Computed values

formula; symmetry; case; measured; functional; remark; calculated band gap [eV]
CsMg₅ZnAl₅Te₁₄; P1; start: r²SCAN; -; GW (G0W0 from r2SCAN); -; 3.59
Dy2CdTe4; Fd-3m; -; -; HSE06; 4f levels left out; 0.59
Föppl-structure Li₂O₂; -; -; optical gap = 3.0 eV (powder, 295 K, UV/Vis diffuse reflectance); HSE06; -; 4.44
1T-ZrS₂; -; -; band gap = 1.7 eV; r2SCAN+rVV10; -; 1.16
MgIn₂SnN₄; Pmn2₁; -; -; HSE06; -; 1.51
ordered MgW₀.₅Mo₀.₅N₂; P-6m2; -; -; HSE06; -; 1.04
AlSi₄C₄N; Pmn2₁; treated as non-magnetic; -; r2SCAN+rVV10; -; 1.71
ordered K₂BaYSe₃I₀.₅Br₀.₅; Pm; -; -; HSE06; -; 2.85
MgBeF4; Cmcm; -; -; HSE06; -; 9.77
SnTe; P2₁3; -; SnTe (phase not stated): band gap = 0.3 eV (4 K, approximate); HSE06; -; 1.31
CuAl₂Si₂As₅; P1; -; -; HSE06; -; 1.49
TeSeO₄; P4₂/n; -; -; HSE06+D3; -; 4.03